According to HSE06@PBE, Ga3NO3(0001) surface (P63/m) (7.8-Å-thick slab) has a calculated band gap of 2.06 eV. At the GGA-PBEsol level, NiCoTiSi2(100) surface (I-4m2) (3.6-Å-thick slab) shows a calculated band gap of 0.00 eV. In experiments on Al (Fm-3m), the mean surface energy is 0.98 J/m² (crystal-vapor). At the LDA level, Al(001) surface (4.0-Å-thick slab) shows a surface energy γ of 1.16 J/m2. Experiment gives bulk HfSrO3 (cubic perovskite, Pm-3m) a band gap of 6.1 eV. At the HSE06@PBE level, tetragonal HfSrO3(100) surface (8.6-Å-thick slab) shows a calculated band gap of 5.27 eV. According to LDA, a P(Se) center in SiSe2 (C2/c) (1/24 substitution) has a cell spin magnetic moment of 0.999 Bohr magnetons and a largest atomic spin magnetic moment of 0.516 Bohr magnetons. According to BLYP, a neutral V(Na) center (site 2 of 2) in ZrNa3F8 (Cmcm) (pure-element reservoirs, 24-atom supercell) (remark: doubtful: it includes the strain energy of another functional's geometry) has a formation energy E_f of 5.98 eV. At the r²SCAN+D4 level, a free-standing 2D crystal of InSe shows a mean 2D Young's modulus of 53.70 N/m. At the WC level, a P(O) center in NbLiO2 (P63/mmc) (1/16 substitution) (remark: doubtful: it includes the strain energy of another functional's geometry) shows a substitution energy E_sub of 6.04 eV. According to LDA, a free-standing 2D crystal of GeCr2SiSe6 (R3) (2 layers thick) has an EA of 5.12 eV. At the SCAN level, Y2Sc4AlGaN8 (P1) (remark: doubtful: it includes the strain energy of another functional's geometry) shows an E_form of -1.71 eV atom⁻¹. According to LDA, ZnGeN2(11-20) surface (R3m) (9.7-Å-thick slab) has an IP of 5.63 eV. At the PBE+D3 level, a free-standing 2D crystal of InAuSe2 (R3m) (2 layers thick) shows a mean density of states in a window of roughly ±0.2 eV centred on EF of 0.149 states/eV per atom. At the r²SCAN level, the (11-20) surface of SiGe (P3m1) (6.0 Å film, hydrogen-capped) shows an EA of 3.08 eV. According to PET-OMAD-S+D3(BJ) (machine-learned potential), a Sc(Ga) center (site 3 of 3) in ordered Ga1.5Al0.5O3 (Cm) (1/9 substitution) has a substitution energy E_sub of -3.37 eV. According to PBEsol+D3(BJ), B12AsP (R3m) has an E_form of -0.22 eV atom⁻¹. According to r²SCAN, a Mn(Bi) center in a sheet of BiSbTe3 (1/4 substitution) (remark: doubtful) has a work function φ of 4.85 eV. As measured, HfO2 (phase not stated) has an electron affinity of 2.5 eV. According to GGA-PBE, the (010) surface of monoclinic HfO2 (P21/c) (7.7 Å film) (remark: doubtful: the cell's symmetry or starting geometry may have kept it from a lower structure) has an EA of 1.84 eV. At the PET-OMAD-S (machine-learned potential) level, ordered Ga0.5Al0.5Sb (P-4m2) shows a volume per atom of 28.8 Å³/atom. According to GGA-PBE, zinc-blende AlP(110) surface (17.4-Å-thick slab) has an EA of 4.52 eV. As measured, TiO2 (P42/mnm) has an ionisation energy of 8 eV ((110) face). According to HSE06, rutile TiO2(100) surface (P42/mnm) (6.9-Å-thick slab) has an IP of 8.81 eV. At the GGA-PBEsol level, AlMg(10-10) surface (R-3m) (4.4-Å-thick slab) shows a mean density of states in a window of roughly ±0.2 eV centred on EF of 0.420 states/eV per atom. According to HSE06@PBE, a free-standing 2D crystal of Sb2SSeTe (R3m) (2 layers thick) has a calculated minimum vertical band gap of 0.896 eV. At the GGA-PBE level, Al2In2As2SbP (Pm) shows an E_form of -0.29 eV atom⁻¹. At the GGA-PBEsol level, AlLiO2 (P41212) shows a calculated band gap of 4.68 eV. At the PET-OMAD-S (machine-learned potential) level, Hg3Cd3S3TeSe2 (P31m) shows a polycrystalline transverse sound velocity of 1.440 km/s and a Debye characteristic temperature from elastic data of 160.1 K. According to LDA, a free-standing 2D crystal of Bi2Sb2S3Te3 (remark: doubtful) has an IP of 6.16 eV. According to MACE-MPA-0 (machine-learned potential), Ag6ScZr (P-6m2) has a volume per atom of 18.8 Å³/atom. In the lab, bulk PtAl2 (Fm-3m) shows a band gap of 0 eV (a metal, no gap). According to revPBE, the (111) surface of fluorite-type PtAl2 (Fm-3m) (10.2 Å film) has a calculated band gap of 0.00 eV. At the SCAN level, rock-salt SrTe (remark: doubtful: it includes the strain energy of another functional's geometry) shows an E_form of -1.96 eV atom⁻¹. According to GGA-PBE, the (11-20) surface of wurtzite BP (P63mc) (8.0 Å film) has an EA of 4.55 eV. At the GGA-PBEsol level, B4N3P (Cm) shows a minimum interatomic distance of 1.574 Å. At the LDA level, Si3GeO8 (C2) shows a calculated band gap of 4.66 eV.